{"compound": "zinc beryllium chloride ZnBeCl4", "space_group": "I-4", "method": "DFT (PBE)", "density [g/cm³]": 2.35, "energy above competing phases [meV/atom]": 10, "cohesive energy [eV/atom]": 3.08}
{"compound": "Li3SbS3", "space_group": "R3c", "method": "r2SCAN meta-GGA", "density [g/cm³]": 2.84, "energy above competing phases [meV/atom]": 16, "cohesive energy [eV/atom]": 3.39}
{"compound": "Ni3SnSiP", "space_group": "Cmc21", "method": "r2SCAN meta-GGA", "volume [Å³/atom]": 13.7}
{"compound": "europium copper phosphide Eu3Cu2P3", "space_group": "R-3m", "method": "r2SCAN meta-GGA", "largest atomic moment [μB]": 6.72, "magnetisation [T]": 1.39, "size of the spin polarisation at Fermi level [%]": 96, "lead of parallel spins over the best other order [meV per magnetic atom]": 9}
{"compound": "YAc3Te6", "space_group": "R-3c", "method": "r2SCAN+rVV10", "density [g/cm³]": 7.15, "energy above competing phases [meV/atom]": 47, "cohesive energy [eV/atom]": 4.90}
{"compound": "monoclinic Cu2SiS3", "space_group": "Cc", "system": "compare: mixture", "method": "DFT-LDA", "volume in LDA [Å³ per atom]": 16.57, "formation energy in LDA [eV per atom]": -0.525}
{"compound": "TlB2F7", "space_group": "C2", "method": "r2SCAN0", "net magnetic moment [μB/atom]": 0.00}
{"compound": "cubic CdSe", "space_group": "F-43m", "method": "r2SCAN+rVV10", "net magnetic moment [μB/atom]": 0.00}
{"compound": "FeSbS", "space_group": "P21/c", "method": "r2SCAN+rVV10", "formation energy [eV/atom]": -0.29}
{"compound": "CsHgSbSe3", "space_group": "Cmcm", "method": "HSE06 hybrid DFT", "theoretical least direct gap [eV]": 1.17, "experimental value": "band gap = 1.6 eV (powder, diffuse reflectance)"}
{"compound": "palladium lead sulfide Pd3Pb2S2", "space_group": "C2/c", "method": "r2SCAN meta-GGA", "net magnetic moment [μB/atom]": 0.00}
{"compound": "CrVO4-type VPO4", "space_group": "Cmcm", "method": "r2SCAN meta-GGA", "volume [Å³/atom]": 10.7, "experimental value": "volume = 10.65 Å³/atom (diffraction)"}
{"compound": "barium thorium sulfide Ba2ThS6", "space_group": "P42/nmc", "method": "DFT (PBE)", "volume [Å³/atom]": 27.5, "experimental value": "volume = 26.68 Å³/atom (100 K, diffraction)"}
{"compound": "lead chloride PbCl2", "space_group": "Pca21", "method": "HSE06 hybrid DFT", "theoretical least direct gap [eV]": 4.38, "experimental value": "PbCl2 (orthorhombic, Pnma): band gap = 4.86 eV (5 K, from n=1 and n=2 excitons, assumed hydrogenic, exciton series)"}
{"compound": "iron iridium arsenide FeIrAs4", "space_group": "P2/m", "method": "r2SCAN meta-GGA", "lead of parallel spins with both orders on one structure [meV per magnetic atom]": -0.5, "change of the lead of parallel spins for each 1% more volume [meV per magnetic atom]": -1.09, "size of the moments with parallel spins over that in the opposed order": 0.92, "excess volume of parallel spins over the opposed order [%]": -0.12}
{"compound": "rock-salt LaTe", "space_group": "Fm-3m", "system": "compare: elements", "method": "DFT (PBEsol)", "volume in PBEsol [Å³ per atom]": 32.62, "formation energy in PBEsol [eV per atom]": -1.602, "experimental value": "volume = 33.11 Å³/atom (diffraction), formation enthalpy = -279.2 kJ/mol (298 K, Knudsen effusion mass spectrometry)"}